DFT results

ZnTe (zinc telluride) (P6_422, #181) (+2.25% isotropic strain within the (0001) plane) was studied in bond-order (force field) (remark: doubtful: it relaxed to a cell whose proportions differ from the given one's by over 8%; without LO-TO splitting), where its highest zone-center phonon frequency equals 247 cm-1. Experimentally, unstrained ZnTe (zinc blende, F-43m) has a highest zone-centre phonon of 177 cm⁻¹ (single crystal, 300 K, off-resonance Raman).
Within PET-OMat-S (machine-learned potential), Al2InGa3N6 (P31m, #157) (remark: without LO-TO splitting) is found to have a highest zone-center phonon frequency of 722 cm-1.
Within DFT-r2SCAN, CsCl-type ScAl (remark: without LO-TO splitting) is found to have a highest zone-center phonon frequency of 294 cm-1.
NiCu2Al (F-43m, #216) (under 3 GPa pressure) was studied in PET-MAD-S 1.6 (machine-learned potential) (remark: without LO-TO splitting), where its highest zone-center phonon frequency equals 328 cm-1.
In7Sb5As2 (R3m, #160) was studied in PET-OMAD-S (machine-learned potential) (remark: without LO-TO splitting), where its highest zone-center phonon frequency equals 206 cm-1.
ordered Mo0.5W0.5O3 (P4mm, #99) was studied in SevenNet-0 (machine-learned potential) (remark: without LO-TO splitting), where its highest zone-center phonon frequency equals 924 cm-1.
RuB2 (Pmmn) (+1.6% biaxial strain in the (001) plane) was studied in MACE-MPA-0 (machine-learned potential) (remark: without LO-TO splitting), where its highest zone-center phonon frequency equals 629 cm-1.
Within PET-OMAD-S (machine-learned potential), ZrNbSiGe (Pmmm, #47) (remark: without LO-TO splitting) is found to have a highest zone-center phonon frequency of 349 cm-1.
SrC2 (I4/mmm) (on the lattice of CaC2) was studied in DFT-PBE (remark: without LO-TO splitting), where its highest zone-center phonon frequency equals 1927 cm-1.
Within DFT-r2SCAN, 1H-CaAlSi (P-6m2, #187) (+1% isotropic strain within the (0001) plane) (remark: without LO-TO splitting) is found to have a highest zone-center phonon frequency of 437 cm-1.
Within DFT-PBEsol, Li3SbO4 (I4/mmm) (+0.8% biaxial strain in the (001) plane) (remark: without LO-TO splitting) is found to have a highest zone-center phonon frequency of 706 cm-1.
An atomically thin sheet of SnO (tin monoxide) was studied in SevenNet-0 (machine-learned potential) (remark: without LO-TO splitting), where its highest zone-center phonon frequency equals 388 cm-1.
Within DFT-PBEsol, an atomically thin sheet of ZrNCl (zirconium nitride chloride) (in-plane uniaxial ε = -1.5%, ⊥ shortest lattice translation) (remark: without LO-TO splitting) is found to have a highest zone-center phonon frequency of 651 cm-1.
ordered W0.5Mo0.5S2 (P-6m2, #187) was studied in GFN1-xTB (tight binding) (remark: doubtful: it relaxed to a cell whose proportions differ from the given one's by over 8%; without LO-TO splitting), where its highest zone-center phonon frequency equals 445 cm-1.
Within MACE-MPA-0 (machine-learned potential), InGaAl2O6 (R3) (remark: without LO-TO splitting) is found to have a highest zone-center phonon frequency of 672 cm-1.
TiWCo4 (F-43m) was studied in MACE-MPA-0 (machine-learned potential) (remark: without LO-TO splitting), where its highest zone-center phonon frequency equals 356 cm-1.